DFT results

Calculations on LiLuS2 in R-3m, No. 166 with GGA-PBEsol yield a static dielectric constant of 17.

Calculations on Sc3SbSe2 in Immm, No. 71 (at 0.5 GPa) with PET-OMat-S (machine-learned potential) (remark: without LO-TO splitting) yield a top zone-centre optical mode of 266 cm-1.

Calculations on Pb2Sn2Se3Te in Cm with HISS yield an average volume per atom of 30 A^3/atom.

Calculations on ordered Mg0.5Zn0.5O in Pmmn, No. 59 with MACE-MPA-0 (machine-learned potential) yield an average volume per atom of 10 A^3/atom.

Calculations on germyl chloride (GeH3Cl) in Cmc2_1, No. 36 (at 1.5 GPa) with rev-vdW-DF2 (remark: without LO-TO splitting) yield a top zone-centre optical mode of 2139 cm-1.

Calculations on ZrPdCuSn in F-43m, No. 216 with r²SCAN yield a density ρ of 9.153 g/cm^3, an average nearest-neighbor distance of 2.818 Å, an a-axis lattice constant of 6.508 Å and an average distance from the Zr site to its 8 nearest neighbors of 2.818 Å.

Calculations on Sc2N in P63mc (+3.6% biaxial strain in the (11-20) plane) with GGA-PBEsol yield a softest optical mode frequency at q = 0 (negative if unstable) of 39.13 cm-1.

Calculations on Sn4AsI2Br3 in C2/m with mBEEF yield a directionally averaged hole effective mass (harmonic mean) of 0.160 m_0.

With r²SCAN, we obtain for RbSnP in P3m1 a calculated E_g (direct) of 0.970 eV.

With GGA-PBEsol, we obtain for D022 tantalum trialuminide (remark: without LO-TO splitting) a top zone-centre optical mode of 360 cm-1.

Calculations on zinc-blende GaN in F-43m (at 12 GPa) with PET-OMat-S (machine-learned potential) (remark: without LO-TO splitting) yield a top zone-centre optical mode of 563 cm-1. Experiment gives GaN (F-43m) at ambient pressure a highest zone-centre phonon of 552 cm⁻¹.

Calculations on Ga3Al2As5 in I-4m2 with PET-OMat-S (machine-learned potential) yield a lattice thermal conductivity at 300 K, averaged over x, y and z of 25.50 W/m·K, a lattice contribution to the thermal conductivity normal to the c axis at 300 K of 29.16 W/m·K and an isotopically pure lattice thermal conductivity κ_pure at 300 K, averaged over x, y and z of 25.85 W/m·K.